Computed values

Calculations on monoclinic AgCuAl₂ (No. 10) with r²SCAN yield a V/N of 14.9 Å3/atom. With rigid-ion Morse (force field), we obtain for Mg2SiGeO6 (Cm) (+2.25% shear strain between [010] and [100]) an E_strained − E_unstrained of 0.300 meV atom⁻¹ and a shear stress σs of 0.463 GPa. With PBE+U, we obtain for Gd3Cu4Ga7 (C2/m) a magnetization M of 1.55 μB per atom. Calculations on orthorhombic Ta₂O₅ (No. 65) (-1.6% biaxial strain in the (001) plane) with PET-OMAD-S (machine-learned potential) yield a lowest ω_opt(Γ) (< 0 if imaginary) of -45.36 1/cm. Calculations on bcc W with LAK yield an electronic DOS g(EF) of 0.330 states/eV per atom, an average vF of 8.843 10⁵ m/s, a Voigt–Reuss–Hill shear modulus of 151.9 GPa, a Young's modulus (Voigt–Reuss–Hill average) of 391.2 GPa, a C11 of 537.3 GPa and a C12 of 191.4 GPa. In experiments on it, the shear modulus is 160 GPa (bcc, polycrystal), the Young's modulus is 410 GPa (wire), the C11 is 523 GPa (bcc, single crystal, 298 K) and the C12 is 198 GPa (bcc, single crystal, 298 K). With CHGNet 0.3.0 (machine-learned potential), we obtain for PdSe (P42/m) (-3.6% uniaxial strain along [110]) a V/N of 20.5 Å3/atom. In the lab, unstrained PdSe (P42/mbc) shows a volume of 19.50 Å³/atom (153 K, diffraction). Calculations on hexagonal AuAg₂Sb (No. 187) with MACE-MPA-0 (machine-learned potential) yield a Voigt–Reuss–Hill shear modulus of 9.77 GPa, a Young's modulus (Voigt–Reuss–Hill average) of 28.01 GPa, a C11 of 75.38 GPa, a C12 of 63.16 GPa, a C13 of 63.93 GPa and a C33 of 112.6 GPa. With revPBE, we obtain for η-Cu₂In (No. 194) (on the lattice of Ni2In) a density of states N(E) averaged over approximately EF ± 0.2 eV of 0.188 states/eV per atom. Calculations on orthorhombic Hf₂ZrTiN₄ (No. 65) with GGA-PBEsol yield a d_max from N to its first coordination shell of 2.274 angstrom. With RPBE, we obtain for Al (Fm-3m) (remark: doubtful) an average vF of 14.34 10⁵ m/s. With r2SCAN+rVV10, we obtain for SnMoS4 (P-6m2) an E_f of -0.57 eV atom⁻¹. Calculations on β-Y2Si2O7 (C2/m) (+1.6% biaxial strain in the (100) plane) with MACE-MPA-0+D3(BJ) (machine-learned potential) yield an E_strained − E_unstrained of 3.747 meV atom⁻¹ and an average of the two in-plane principal stresses (tension taken as positive) of 2.841 GPa. With rev-vdW-DF2, we obtain for GaB5N4As2 (P3m1) (at 2 GPa) a volumetric change of -4.118 %. With PET-OMAD-S (machine-learned potential), we obtain for Ta2ReMoP4 (Pmm2) (remark: without LO-TO splitting) a highest phonon wavenumber at q = 0 (without LO–TO splitting) of 425 1/cm. Calculations on Cs6ZnSnTe6 (Cm) with GGA-PBE (remark: doubtful: it includes the strain energy of another functional's geometry) yield an E_f of -0.87 eV atom⁻¹. Calculations on trigonal CdHgZn₂S₄ (No. 156) (+2% biaxial strain in the (0001) plane) with PET-OMAD-S (machine-learned potential) yield an E_strained − E_unstrained of 5.922 meV atom⁻¹ and an average of the two in-plane principal stresses (tension taken as positive) of 2.090 GPa. With AM05, we obtain for trigonal Zn₆SSe₅ (No. 156) a bulk modulus of 72 GPa. Calculations on cubic Nb (No. 225) with GGA-PBE yield a V/N of 18.7 Å3/atom. Measurements on Nb (Im-3m) find a volume of 18.56 Å³/atom (diffraction). With GGA-PBEsol, we obtain for Re2O4Cl5 (P1) (+1.5% biaxial strain in the (001) plane, other dimensions held) a magnetization M of 0.09 μB per atom. With PET-OMat-S (machine-learned potential), we obtain for CdMnAsCl (R3m) (remark: not the ground state) a lowest ω_opt(Γ) (< 0 if imaginary) of 25.43 1/cm. With PBE+D3(BJ), we obtain for monoclinic VPt₂Se₄Te₂ (No. 12) (-1.6% uniaxial strain along [010]) an a of 6.680 angstrom, a cell parameter along the b axis of 11.01 angstrom, a cell parameter along the c axis of 5.273 angstrom, a ρ of 8.674 g/cc, an average nearest-neighbor distance of 2.552 angstrom and a shortest Se–neighbor distance in the first coordination shell of 2.511 angstrom. With GGA-PBEsol, we obtain for orthorhombic GeSi₃O₈ (No. 47) a ρ of 4.776 g/cc and an average nearest-neighbor distance of 1.786 angstrom. With AM05, we obtain for monoclinic SnSiSe₄ (No. 5) (+0.5% biaxial strain in the (001) plane) a calculated bandgap of 0.92 eV. Calculations on Zn5SSe2Te2 (R3m) with GGA-PBE yield an E_f of -0.58 eV atom⁻¹.